r²SCAN run on Zr3Hf4B2C4N2 (C2/m), spin-restricted finished: V/N = 13.7 Å3/atom
r²SCAN run on Co2SrO4 (P21/m) finished: V/N = 11.0 Å3/atom
r²SCAN run on CuSi35C36 (P3m1) finished: V/N = 10.4 Å3/atom
r²SCAN run on Mg11Ba6F34 (P-1) finished: V/N = 13.2 Å3/atom; vs lab value: volume 13.25 Å³/atom (diffraction)
r²SCAN run on Pt4Tl4O13 (F-43m), spin-restricted finished: V/N = 12.6 Å3/atom
r²SCAN run on Al5CuZr2 (P4/mmm) finished: V/N = 16.6 Å3/atom
r2SCAN+rVV10 run on Bi2Au2Cs (C2/m) finished: V/N = 30.2 Å3/atom
r²SCAN run on Sc3CoGe2 (Pnma) finished: V/N = 18.3 Å3/atom
r²SCAN run on SnGaFe (I4mm) finished: V/N = 16.5 Å3/atom
r²SCAN run on AlScZnO4 (Cmcm) finished: V/N = 11.1 Å3/atom
r2SCAN+rVV10 run on wurtzite ZnS (P63mc) finished: V/N = 19.4 Å3/atom; vs lab value: volume 19.81 Å³/atom (diffraction)
HSE06 run on MoLaO4 (I41/a) finished: V/N = 14.2 Å3/atom
r²SCAN run on SrGa2O7B2 (Cm) finished: V/N = 15.2 Å3/atom; vs lab value: SrGa2O7B2 (Cmcm): volume 11.67 Å³/atom (diffraction)
r²SCAN run on Cd2TeSe (I-42d) finished: V/N = 31.8 Å3/atom
r2SCAN+rVV10 run on InZn2Ti (P4/mmm) finished: V/N = 16.3 Å3/atom
r²SCAN run on Co2ZnS4 (Fd-3m) finished: V/N = 15.7 Å3/atom